{"formula": "hexagonal tungsten mononitride (WN)", "sg": "P6_3/mmc, no. 194", "case": "+2.25% axial strain in the [1-100] direction", "xc": "GGA-PBE", "volume [Å³ per atom]": 10.3, "experiment": "unstrained WN (P-6m2): volume 10.23 Å³/atom (diffraction)"}
{"formula": "NaFeRhF6", "sg": "P42nm", "xc": "PBE+U", "volume [Å³ per atom]": 13.2}
{"formula": "ε-iron", "xc": "PW91", "remark": "doubtful", "volume [Å³ per atom]": 10.3, "experiment": "Fe (Im-3m): volume 11.84 Å³/atom (diffraction)"}
{"formula": "monoclinic AlB5P6", "sg": "Cm, no. 8", "xc": "GFN1-xTB (tight binding)", "volume [Å³ per atom]": 13.5}
{"formula": "tetragonal ordered Ca0.5Sr0.5O2", "sg": "I422, no. 97", "xc": "r²SCAN", "volume [Å³ per atom]": 12.6}
{"formula": "cubic rubidium zinc fluoride", "case": "biaxially strained by -1% in the (110) plane", "xc": "PET-OMAD-S (machine-learned potential)", "volume [Å³ per atom]": 13.7, "experiment": "unstrained RbZnF3 (P63/mmc): volume 14.50 Å³/atom (diffraction)"}
{"formula": "orthorhombic Hf2Ti5N7", "sg": "Immm, no. 71", "xc": "PET-OMAD-S (machine-learned potential)", "volume [Å³ per atom]": 9.9}
{"formula": "trigonal CoCu", "sg": "P3m1, no. 156", "xc": "EAM (force field)", "volume [Å³ per atom]": 11.5}
{"formula": "kesterite-type CZTS", "xc": "GGA-PBEsol", "volume [Å³ per atom]": 19.5, "experiment": "volume 20.02 Å³/atom (293 K, diffraction)"}
{"formula": "orthorhombic SnTiSi2O8", "sg": "Pmmm, no. 47", "xc": "MACE-MPA-0 (machine-learned potential)", "volume [Å³ per atom]": 9.9}
{"formula": "cubic Co3Fe", "sg": "Pm-3m, no. 221", "xc": "r²SCAN", "volume [Å³ per atom]": 11.1}
{"formula": "monoclinic Pb7SSe3Te3", "sg": "Cm, no. 8", "xc": "GGA-PBEsol", "volume [Å³ per atom]": 30.2}